Measurements on WP2 (Cmc21) find a = 3.164, c = 4.98 Å (orthorhombic Cmc2_1, powder X-ray diffraction, on the paper's own axes) and a density of 9.17 g/cm³ (MoP2 type). β-tungsten diphosphide was studied in PBE, where its lattice constant a equals 3.188 Å, its b-axis length equals 11.21 Å, its lattice parameter c equals 5.003 Å, its density ρ equals 9.128 g/cm^3, its average nearest-neighbour interatomic distance equals 2.278 Å and its minimum first-shell distance around W equals 2.495 Å. ordered Ge0.5Si0.5O2 (I-4, No. 82) ((110) plane strained biaxially by -2.4%) was studied in revTPSS, where its computed minimum direct band gap equals 5.314 eV. Within PBEsol, cobalt monosilicide (Pmmn, No. 59) is found to have a N(E) within ~0.2 eV of EF of 0.662 states/eV per atom, an average Fermi velocity of 2.665 10⁵ m/s, a DOS spin polarization near EF of 5.67 % and a maximum site-projected spin moment of 0.411 μ_B. Within PBEsol, TiMoN2 (P-3m1, No. 164) (in the unit cell of ZrMoN2) is found to have an average nearest-neighbour interatomic distance of 2.223 Å and an average of the 6 shortest interatomic distances from the Ti site of 2.214 Å. HfGeSi2O8 (Pm, No. 6) was studied in SevenNet-0 (machine-learned potential), where its bulk modulus B equals 247 GPa. Within MEAM (force field), MnNi (Amm2) (+3% uniaxial strain along [010]) is found to have a total energy per atom referenced to zero strain of 5.074 meV atom⁻¹ and a uniaxial stress (tension positive) of 4.335 GPa. When unstrained CeO2 (cubic fluorite, Fm-3m) is measured, the smallest direct gap is 3.27 eV (powder, UV-vis absorption). Within PBE, ceria (CeO2) (Fm-3m) (+2% uniaxial strain along [110]) is found to have a computed minimum direct band gap of 1.904 eV. CuCo7 (P4/mmm) was studied in PBE, where its N(E) within ~0.2 eV of EF equals 1.129 states/eV per atom, its DOS spin polarization near EF equals -73.24 % and its maximum site-projected spin moment equals 1.664 μ_B.